First-principles data

compound, symmetry, system, method, result, measured
BeCd₃O₄, I-42m, on the lattice of BeZn3O4, WC, calculated min. direct gap 0.577 eV, -
Au, -, -, optB86b-vdW, DOS within ~0.2 eV of E_F 0.287 states/eV per atom; mean Fermi speed 13.38 10⁵ m/s; shear modulus (VRH average) 21.84 GPa; modulus of elasticity (Hill average) 62.66 GPa; elastic stiffness coefficient c11 175.4 GPa; elastic stiffness coefficient c12 151.4 GPa, "shear modulus = 27 GPa, Young's modulus = 78 GPa (isotropic), C11 = 186 GPa (single crystal, 298 K, adiabatic), C12 = 157 GPa (fcc, single crystal, 298 K)"
Ta₈CN₇, Pm, -, PET-MAD-S 1.6 (machine-learned potential), softest optical mode frequency at q = 0 (negative if unstable) 54.82 cm⁻¹, -
PbF2, Fm-3m, -, PET-MAD-S 1.6 (machine-learned potential), softest optical mode frequency at q = 0 (negative if unstable) 111.2 cm⁻¹, -